Computed values

VWB4 in Immm; DFT (PBEsol) (remark: without LO-TO splitting); top optical phonon 890 cm-1
BaMnGe in P4/nmm, No. 129, -3% biaxial strain parallel to (100); DFT (r2SCAN) (remark: doubtful: this method may have relaxed the cell to another structure than the given one; without LO-TO splitting); top optical phonon 219 cm-1
Pb4CGe3 in P-4m2, No. 115, +3% biaxial strain parallel to (001); DFT (PBEsol) (remark: without LO-TO splitting); top optical phonon 343 cm-1
CrAl4 in Im-3m, No. 229; hybrid DFT (HSE06) (remark: without LO-TO splitting); top optical phonon 424 cm-1
NbRh3 in Pm-3m, No. 221, -1.5% biaxial strain parallel to (110); DFT (r2SCAN) (remark: without LO-TO splitting); top optical phonon 241 cm-1
SrMg3SnN4 in Cm, No. 8, +2.25% equibiaxial strain in (001), other strain components zero; DFT (PBEsol) (remark: without LO-TO splitting); top optical phonon 672 cm-1
Ta3Au in Cmmm, No. 65; DFT (r2SCAN) (remark: without LO-TO splitting); top optical phonon 167 cm-1
Ca2Sb2O7 in P-1; DFT (r2SCAN) (remark: without LO-TO splitting); top optical phonon 794 cm-1
CaPdBi2O6 in R3, No. 146, in the unit cell of SrPdBi2O6; DFT (r2SCAN) (remark: without LO-TO splitting); top optical phonon 614 cm-1
2H-SnS2 in P-3m1, No. 164, -1.6% biaxial strain parallel to (10-10); BEEF-vdW (remark: without LO-TO splitting); top optical phonon 333 cm-1; vs lab value: unstrained SnS2 (P-3m1): highest zone-centre phonon = 339 cm⁻¹ (single crystal, room-temperature far-infrared reflectivity)
SrCu2SiS3Se in P1, No. 1; PET-MAD-S 1.6 (machine-learned potential) (remark: without LO-TO splitting); top optical phonon 508 cm-1
Al3P2As in Imm2, No. 44, +0.8% biaxial strain parallel to (001); DFT (r2SCAN) (remark: without LO-TO splitting); top optical phonon 433 cm-1
Ni3Sn in P63/mmc, +1.6% biaxial strain in the (10-10) plane; SevenNet-l3i5 (machine-learned potential) (remark: without LO-TO splitting); top optical phonon 242 cm-1
Cs2GaScO4 in P2/m, No. 10; hybrid DFT (HSE06) (remark: without LO-TO splitting); top optical phonon 531 cm-1
delta-Al3Ni2 in P-3m1, +2.25% shear strain between [0001] and [11-20]; MACE-MPA-0 (machine-learned potential) (remark: without LO-TO splitting); top optical phonon 362 cm-1
ScGaO3 in Pcca; MACE-MPA-0+D3(BJ) (machine-learned potential) (remark: without LO-TO splitting); top optical phonon 758 cm-1